Simulation summary

Crystal & Space group & System & Method & Remark & Result & measured \\
\hline
GaSb & - & - & PBEsol & without LO-TO splitting & highest optical phonon frequency at Γ 223 cm⁻¹ & highest zone-centre phonon 226 cm⁻¹ (by Raman scattering, on a bulk sample) \\
Co2Ni2Ru & R-3m & - & PET-OMat-S (machine-learned potential) & not the ground state & bulk elastic modulus 192 GPa & - \\
B4Cr3Ga & Pmmm & biaxial ε_∥ = +1.2%, (001) plane & LDA & - & mean density of states in a window of roughly ±0.2 eV centred on E_F 0.578 states/eV per atom & - \\
ordered Sn0.25Si0.25Ge0.5 & R3m & - & r2SCAN & doubtful & mean density of states in a window of roughly ±0.2 eV centred on E_F 0.021 states/eV per atom & - \\
Hf2Ni & I4/mcm & - & SevenNet-l3i5 (machine-learned potential) & - & mean atomic volume 17.9 A^3/atom & volume 17.95 Å³/atom (diffraction) \\
cubic KO3Ta & - & [111] axis strained by -4.5%, remaining dimensions unchanged & PBEsol & doubtful: the result may have an error that comes from the set-up or the analysis & electron effective mass 0.38 m₀ & KO3Ta (Pm-3m): electron mass 0.5 m_e (density-of-states, degenerate n-type, Schottky barrier tunnelling) \\
CsSrFe4As4 & C2/m & - & SevenNet-l3i5 (machine-learned potential) & - & softest optical mode frequency at q = 0 (negative if unstable) 53.88 cm⁻¹ & - \\
As3MnNa6P & P63mc & - & PBE & - & magnetization M 0.09 μ_B/atom & - \\
TlCu3HfSe4 & P-43m & - & HSE06 & - & calculated E_gap 2.59 eV & - \\
Al3CuPt & P3m1 & biaxial ε_∥ = -1%, (0001) plane & EAM (force field) & doubtful: it relaxed to a cell whose proportions differ from the given one's by over 8% & softest optical mode frequency at q = 0 (negative if unstable) 70.26 cm⁻¹ & - \\
Ni2PdPt & Pmmm & - & PBE & - & volumetric mass density 13.05 g cm⁻³; mean distance to the closest neighbouring atom 2.633 Å; cell parameter a 2.712 Å; b 3.626 Å; c lattice constant 5.421 Å; average distance from the Ni site to its 12 nearest neighbors 2.663 Å & - \\
Ag2CdGeSe4 & P1 & - & PBE+D3(BJ) & - & formation energy -0.23 eV per atom & - \\
Gd3CoAu2Cu3 & R-3 & - & PBE+U & - & formation energy -0.30 eV per atom & - \\
AlSb & F-43m & on the lattice of GaSb & PBE & - & bulk elastic modulus 51 GPa & unstrained AlSb (zincblende, F-43m): bulk modulus 58 GPa \\
NaNbS2 & P63/mmc & - & PET-OMat-S (machine-learned potential) & - & elastic modulus C44 40.32 GPa & - \\
MoNbS6V2 & R3 & - & MACE-MPA-0 (machine-learned potential) & - & mean atomic volume 16.9 A^3/atom & - \\
ordered Ta0.375Nb0.625C & P3m1 & - & PBEsol & - & mean atomic volume 11.3 A^3/atom & - \\
PbBi2Te4 & - & sheet & HSE06@PBE & - & calculated E_gap 1.40 eV & - \\
ZrSSe & - & sheet, on the lattice of PtSSe & HSEsol & doubtful & VBM depth below vacuum 6.07 eV & - \\
MoNb & R-3m & - & PBE & without LO-TO splitting & highest optical phonon frequency at Γ 222 cm⁻¹ & - \\
BrClIPbRb & Pmmm & - & LDA & without LO-TO splitting & highest optical phonon frequency at Γ 165 cm⁻¹ & - \\
Ga3InS2Se2 & P3m1 & - & r2SCAN+D4 & - & formation energy -0.72 eV per atom & - \\
MnNi2Pt & Pmmm & under uniaxial strain of +1% in the [001] direction & PBE & - & cell parameter a 2.696 Å; b 3.611 Å; c lattice constant 5.304 Å; volumetric mass density 11.82 g cm⁻³; mean distance to the closest neighbouring atom 2.607 Å; minimum first-shell distance around Mn 2.601 Å & - \\
MoS2Se2W & P-3m1 & under uniaxial strain of +0.5% in the [1-100] direction & PBE+D3(BJ) & doubtful: the gap is so narrow that the bands may be inverted & directional harmonic mean hole mass ⟨1/m_h*⟩⁻¹ 1.008 m₀ & - \\